{"formula": "VNbO4", "sg": "Imm2", "xc": "DFT-PBEsol", "net spin moment [μB per atom]": 0.33}
{"formula": "zirconium tetrachloride", "sg": "P2/c, No. 13", "xc": "DFT (LDA)", "average volume per atom [A^3/atom]": 24.4, "expt.": "volume = 27.82 Å³/atom (diffraction)"}
{"formula": "fcc gold", "case": "(111) slab, 12.0 Å thick film", "xc": "EAM (force field)", "surface energy γ [J m⁻²]": 1.20, "expt.": "Au (Fm-3m): mean surface energy = 1.39 J/m² (at the melting point)"}
{"formula": "hcp copper", "case": "(0001) slab, 4.1 Å thick film", "xc": "DFT-PBEsol", "surface energy γ [J m⁻²]": 1.60, "expt.": "Cu (Fm-3m): mean surface energy = 1.7 J/m² (solid-vapor)"}
{"formula": "molybdenum mononitride", "sg": "P6_3/mmc, No. 194", "case": "titanium substitutional on molybdenum (TiMo) (site 1 of 2), substituted fraction x = 1/16", "xc": "DFT-PBEsol", "near-Fermi-level density of states (DOS, window half-width ≈ 0.4 eV) [states/eV per atom]": 0.382}
{"formula": "Zn2SnSiN4", "sg": "Pc", "xc": "revPBE", "me* [m₀]": 0.19}
{"formula": "NbCo2Al", "sg": "P4/mmm, No. 123", "case": "neutral cobalt-on-niobium antisite defect (CoNb), 32-atom simulation cell", "xc": "DFT-PBEsol", "average outward relaxation of the first-neighbor shell around the defect [angstrom]": -0.093, "maximum change in position of a host atom [angstrom]": 0.192}
{"formula": "In2SeS", "sg": "P3m1", "case": "sheet, 4 layers", "xc": "HSE06@PBE", "remark": "doubtful", "electron affinity (EA) [eV]": 4.44}
{"formula": "ordered Ga0.2Al0.8As", "sg": "I-4, No. 82", "case": "(100) slab, 9.0 Å thick film", "xc": "DFT-PBEsol", "electron affinity (EA) [eV]": 4.39}
{"formula": "ordered Al0.5In0.5N", "sg": "R3m, No. 160", "case": "(11-20) slab, 6.6 Å thick film", "xc": "HSE06@PBE", "theoretical minimum direct energy gap [eV]": 2.204, "expt.": "Al0.5In0.5N (alloy, wurtzite, P63mc): optical gap = 2.56 eV (film, sputtered on sapphire, degenerate n-type 10^20-10^21 cm-3, Burstein-Moss shifted)"}
{"formula": "Zn2Cd2SSeTe2", "sg": "Pmm2, No. 25", "xc": "Stillinger-Weber (force field)", "polycrystalline shear wave velocity [km s⁻¹]": 2.234, "Debye temperature ΘD from the average sound velocity [K]": 247.2}
{"formula": "SnSiTe", "case": "germanium substitutional on silicon (GeSi) in a sheet, dopant: Ge, 25%", "xc": "DFT-PBEsol", "thickness between the outermost atoms [angstrom]": 7.751, "⟨dNN⟩ (dopant site, 4-fold coordination) [angstrom]": 2.647, "ΔA_atom/A_atom [%]": 2.610}
{"formula": "GaAlB2N4", "sg": "P3m1, No. 156", "case": "(11-20) slab, 7.2 Å thick film", "xc": "MACE-MPA-0 (machine-learned potential)", "surface energy γ [J m⁻²]": 0.51}
{"formula": "Bi2P2Te3", "sg": "C2/m, No. 12", "xc": "DFT-PBEsol", "cell length a [angstrom]": 7.083, "lattice parameter b [angstrom]": 4.105, "c lattice constant [angstrom]": 13.18, "calculated density [g cm⁻³]": 7.597, "average nearest-neighbor distance [angstrom]": 2.876, "Te–neighbour distance averaged over the 3 closest atoms [angstrom]": 2.815}
{"formula": "ScInGa2O6", "sg": "P-3m1, No. 164", "case": "(10-10) slab, 8.6 Å thick film", "xc": "DFT-PBEsol", "surface energy γ [J m⁻²]": 1.03}
{"formula": "ordered Ga1.5Al0.5O3", "sg": "R3, No. 146", "xc": "DFT-PBEsol", "bulk modulus B0 [GPa]": 225}
{"formula": "NaLaOSe", "sg": "R3m", "case": "(11-20) surface, 4.0 Å film", "xc": "DFT-r2SCAN", "IP [eV]": 5.03}
{"formula": "Ni2In3", "sg": "P-3m1, No. 164", "case": "(10-10) slab, 3.8 Å thick film", "xc": "DFT-PBE", "near-Fermi-level density of states (DOS, window half-width ≈ 0.2 eV) [states/eV per atom]": 0.895}
{"formula": "ordered Al0.75Ga0.25N", "sg": "Pm-3m, No. 221", "xc": "PBE0@PBE", "theoretical largest gap near EF [eV]": 3.883, "theoretical ε(lowest unoccupied) − ε(highest occupied) [eV]": 3.883, "expt.": "Al0.75Ga0.25N (alloy, wurtzite, P63mc): band gap = 5.25 eV (film, 300 K, deep-UV photoluminescence)"}
{"formula": "Ga2AlNP2", "sg": "P3m1, No. 156", "case": "(11-20) slab, 7.3 Å thick film", "xc": "DFT-PBEsol", "surface energy γ [J m⁻²]": 0.60}
{"formula": "NaAuPb", "sg": "Fmmm", "case": "(110) surface, 7.3 Å film", "xc": "PET-OMAD-S (machine-learned potential)", "surface energy γ [J m⁻²]": 0.52}
{"formula": "ordered Ge0.5Si0.5O2", "sg": "P2_1, No. 4", "xc": "PBEsol+D3(BJ)", "theoretical energy gap [eV]": 4.08}
{"formula": "W2Se3Te", "sg": "P3m1", "case": "neutral H interstitial, 24-atom cell", "xc": "rev-vdW-DF2", "maximum change in position of a host atom [angstrom]": 0.082}
{"formula": "CuPt-ordered In0.5Ga0.5Sb", "case": "(11-20) slab, 4.5 Å thick film", "xc": "r²SCAN+D4", "electron affinity (EA) [eV]": 3.75}
{"formula": "ordered AlAs0.5Sb0.5", "sg": "R3m, No. 160", "case": "(11-20) slab, 8.5 Å thick film", "xc": "DFT-PBE", "IP [eV]": 5.06}
{"formula": "SnHf3O8", "sg": "C2/m, No. 12", "xc": "DFT-PBEsol", "heat of formation [eV per atom]": -3.14}
{"formula": "GeSiCSn", "sg": "P3m1, No. 156", "case": "(11-20) slab, 3.7 Å thick film", "xc": "DFT-PBE", "theoretical energy gap [eV]": 0.75}
{"formula": "HfTa2ZrNbC5", "sg": "Imm2", "xc": "DFT-PBEsol", "cell length a [angstrom]": 3.192, "lattice parameter b [angstrom]": 4.511, "c lattice constant [angstrom]": 15.99, "calculated density [g cm⁻³]": 11.32, "average nearest-neighbor distance [angstrom]": 2.234, "minimum distance between any two atoms [angstrom]": 2.209}
{"formula": "Al5PAs3Sb", "sg": "Cm", "case": "(010) surface, 6.1 Å film", "xc": "DFT (LDA)", "electron affinity (EA) [eV]": 5.10}
{"formula": "B2CSe", "case": "isolated sheet", "xc": "HSE06@PBE", "remark": "doubtful", "electron affinity (EA) [eV]": 2.78}
{"formula": "Hf4AuCu", "sg": "C2/m", "case": "(100) surface, 5.7 Å film", "xc": "revPBE", "remark": "doubtful: it includes the strain energy of another functional's geometry", "surface energy γ [J m⁻²]": 2.81}
{"formula": "Sr3LaSi8", "sg": "R32, No. 155", "case": "germanium substitutional on silicon (GeSi) (site 1 of 2), substituted fraction x = 1/16", "xc": "DFT-PBE", "near-Fermi-level density of states (DOS, window half-width ≈ 0.4 eV) [states/eV per atom]": 0.354}